- tetragonal Pt₃Al (space group P4/mbm, no. 127): r2SCAN meta-GGA formation energy -0.74 eV/atom [experiment: formation enthalpy -0.7255 eV/atom (quoted from the de Boer 1988 and Pretorius 1991 compilations)]
- rhombohedral LiYS₂ (space group R3̄m, no. 166): r2SCAN meta-GGA formation energy -2.12 eV/atom
- α-Zr₂N₂S: r²SCAN+rVV10 formation energy -2.03 eV/atom
- hexagonal Ra₃ScPo₂S₃ (space group P6₃/mcm, no. 193): r²SCAN+rVV10 formation energy -1.98 eV/atom
- AgCd4 (space group P-3m1): r²SCAN+rVV10 formation energy 0.00 eV/atom
- AcRu2B2 (space group I4/mmm): r2SCAN meta-GGA formation energy -0.49 eV/atom
- Tl3SeBr (space group Cmc21): r2SCAN meta-GGA formation energy -0.60 eV/atom
- orthorhombic YOBr (space group Pmmn, no. 59): rev-vdW-DF2 formation energy -3.01 eV/atom